1. ZrCaN₂ (#123), P2/m order with 67% unlike pairs: PBEsol density of states within about 0.4 eV of the Fermi energy 0.178 states/eV per atom, relative energy E_rel (reference: R3̄m ordering) 233.3 meV per atom
2. Ni₃Pd₃Co₄ (#156), +1% uniaxial strain along [11-20]: PBEsol a-axis lattice constant 2.581 Å, c lattice constant 20.52 Å, crystal density 10.19 g cm⁻³, average nearest-neighbor distance ⟨d_NN⟩ 2.467 Å, smallest first-neighbour distance of cobalt 2.401 Å, maximum first-shell bond length around cobalt 2.609 Å
3. Au2ZnGa3 (P-4m2): HSE06 (remark: doubtful: it includes the strain energy of another functional's geometry) relative energy E_rel (reference: Pn3̄m ordering) 1.908 meV per atom
4. Sn₄Mn₃PdY₂ (#115): HSE12 density of states within about 0.2 eV of the Fermi energy 0.263 states/eV per atom, spin polarisation of the electronic states near the Fermi level -30.44 %, largest single-site spin moment (m_max) 4.557 μB
5. Ni5Cu3 (Cmmm): WC density of states within about 0.2 eV of the Fermi energy 1.225 states/eV per atom, spin polarisation of the electronic states near the Fermi level -48.49 %, largest single-site spin moment (m_max) 0.455 μB
6. LaNaCs₂Br₂Cl₄ (#123), P4/mmm order with 33% unlike pairs: PBEsol relative energy E_rel (reference: I4/mmm ordering) 41.92 meV per atom
7. TiZr₄LuGe₄ (#83): AM05 volume 19 Å³/atom
8. HfGeS₄ (#88): r²SCAN harmonic mean of the directional hole effective masses 0.631 m₀
9. CuAuK₄AsP (#8), at 2 GPa: rSCAN computed band gap E_g 1.3 eV
10. Ni₃FeS₄ (#215): MACE-MPA-0 (machine-learned potential) volume 17 Å³/atom
11. PtPdCaGe₂ (#119): MACE-MPA-0 (machine-learned potential) formation energy -0.7 eV per atom
12. Cs2RbScF6 (Fm-3m): BLYP volume 21 Å³/atom
13. Ag3AlB8 (P6/mmm): PBEsol lowest Γ-point phonon frequency excluding acoustic modes (imaginary reported as negative) -73.71 cm⁻¹
14. Ga2SeS (R3m), +1% biaxial strain in the (0001) plane: r2SCAN+D3(BJ) (remark: without LO-TO splitting) highest optical phonon frequency at Γ 336 cm⁻¹ [observed: unstrained GaSe0.5S0.5 (alloy, layered hexagonal, P63/mmc): highest zone-centre phonon = 340 cm⁻¹ (Raman spectroscopy)]
15. C₁₄H₄Te₁₂ (#2): HSEsol+SOC computed E_g^dir 1.080 eV
16. NbCoAl5 (P4/mmm): PET-OMat-S (machine-learned potential) modulus of rigidity (Hill average) 66.44 GPa, Young's modulus (Voigt–Reuss–Hill average) 166.1 GPa, elastic stiffness constant C11 178.5 GPa, elastic stiffness constant C12 76.12 GPa, elastic stiffness constant C13 66.25 GPa, elastic stiffness constant C33 223.2 GPa
17. ZrIn₃Bi₃Te₈ (#166): HSE06 computed band gap E_g 0.3 eV
18. RuMoNb₆ (#65): PET-OMat-S (machine-learned potential) volume 17 Å³/atom
19. V2Si (I4/mmm): PBEsol (remark: without LO-TO splitting) highest optical phonon frequency at Γ 380 cm⁻¹
20. CuAlSSe (I212121), +2% biaxial strain in the (010) plane: HSE06 maximum first-shell bond length around copper 2.468 Å
21. rock-salt NiO, spins alternating (111) planes: HSEsol largest single-site spin moment (m_max) 1.655 μB [observed: NiO (rock salt, Fm-3m): ordered moment = 2 μB (for Ni)]
22. In₃S₄ (#65): vdW-DF-cx density of states within about 0.2 eV of the Fermi energy 0.139 states/eV per atom
23. RhTa₂Te₆ (#12): PBEsol (remark: doubtful: it includes the strain energy of another functional's geometry) formation energy -0.3 eV per atom
24. Pd₂NpSi₂ (#139): PBEsol+SOC (remark: not the ground state) density of states within about 0.2 eV of the Fermi energy 1.553 states/eV per atom, largest single-site spin moment (m_max) 3.089 μB, maximum on-site orbital magnetic moment (absolute value) 3.131 μB